Simulation summary

PBEsol run on Ni2GeSi (P21/m), (010) surface, 6.7 Å film finished: electron work function = 4.74 eV
r2SCAN run on CuPt-ordered InGaP2 (R3m), neutral Ga vacancy (V_Ga), 28-atom supercell, elemental reference states finished: energy of formation = 3.76 eV
PBEsol run on HgSiN2 (R3m), In dopant on a Si site (In_Si), 1 out of 7 finished: energy of substitution = 1.21 eV
PET-OMat-S (machine-learned potential) run on NaCl-type BaSe finished: formation energy = -2.05 eV per atom [measured: formation enthalpy -364 kJ/mol (cubic)]
PBE run on HfTiVN3(010) slab (Imm2), 6.5 Å thick (remark: doubtful) finished: largest atomic spin magnetic moment = 0.000 μ_B
LDA run on CdHgPCl (R3m), atomically thin sheet, 1-layer finished: calculated band gap = 0.00 eV
WC run on layered LiCoO2 finished: calculated widest band gap in the vicinity of the Fermi level = 1.136 eV, calculated occupied-unoccupied gap = 1.136 eV
MACE-MPA-0 (machine-learned potential) run on Ga5AlN6 (P3m1), neutral Cu interstitial defect (Cu_i), 48-atom supercell, elemental reference states finished: energy of formation = 4.35 eV
PBE+D3(BJ) run on 1T-SnSe2 (P-3m1), In dopant on a Sn site (In_Sn), 1 out of 9 finished: length of lattice vector a = 3.867 Å, lattice constant c = 5.836 Å, average distance from the impurity site to the 6 nearest atoms = 2.770 Å, relative change in volume per atom = -1.347 %
rev-vdW-DF2 run on HfZrN2Cl2 (C2/m), atomically thin sheet, 1-layer finished: E_vac − E_VBM = 6.91 eV
PBE+D3(BJ) run on TaNbW2Se7Te (Cm) finished: average nearest-neighbor distance around Nb (CN = 6) = 2.585 Å, average nearest-neighbor distance around Ta (CN = 6) = 2.613 Å
PBE run on GeSiCSn (P3m1), neutral Ge vacancy (V_Ge), 36-atom simulation cell finished: DOS within ~0.4 eV of EF = 0.148 states/eV per atom
HSEsol run on Li2PtH4 (I4/mmm), neutral Li vacancy (V_Li), 28-atom simulation cell finished: calculated widest band gap in the vicinity of the Fermi level = 2.655 eV, calculated occupied-unoccupied gap = 0.000 eV, net spin magnetisation per cell = 0.977 μ_B, largest atomic spin magnetic moment = 0.149 μ_B
WC run on NiCu2, (010) film, about 11 Å thick, with Ag for the outermost Cu (remark: doubtful) finished: net magnetization = 0.05 Bohr magnetons per atom
PBE+D3(BJ) run on ZrTi2SnTe8 (P2/m) finished: DOS within ~0.4 eV of EF = 0.504 states/eV per atom, polycrystalline shear modulus in the Voigt-Reuss-Hill approximation = 18.91 GPa, E_VRH = 48.22 GPa, VRH Poisson's ratio = 0.275
LDA run on 1T-TiSe2 finished: calculated band gap = 0.00 eV [measured: band gap 0.07 eV (1T, normal state (1x1x1), 300 K, earlier equilibrium experiments)]
r2SCAN run on Pd2GeSi (Pmn21), (100) surface, 8.7 Å film (remark: doubtful: it includes the strain energy of another functional's geometry) finished: surface energy = 1.29 J/m^2
revTPSS run on NbSnS2 (P63/mmc), Al dopant on a Sn site (Al_Sn), 1 out of 8 finished: DOS within ~0.4 eV of EF = 0.335 states/eV per atom
PET-OMat-S (machine-learned potential) run on AgRu (P-6m2) finished: V/N = 15.6 Å^3/atom
RPBE run on MoW2Re (Ama2) finished: V/N = 16.1 Å^3/atom
LDA run on Ge2Si (P3m1), neutral Si vacancy (site 4 of 4), 48-atom cell finished: largest atomic spin magnetic moment = 0.000 μ_B
PBE run on MgZnO2 (Cm) finished: length of lattice vector a = 11.86 Å, unit-cell parameter b = 3.300 Å, lattice constant c = 7.741 Å
PBEsol+D3(BJ) run on Cs2O(001) slab (Pnnm), 10.5 Å thick (remark: doubtful: it includes the strain energy of another functional's geometry) finished: surface energy = 0.48 J/m^2
PBE run on pyrochlore Y2Ge2O7 (Fd-3m) finished: length of lattice vector a = 10.02 Å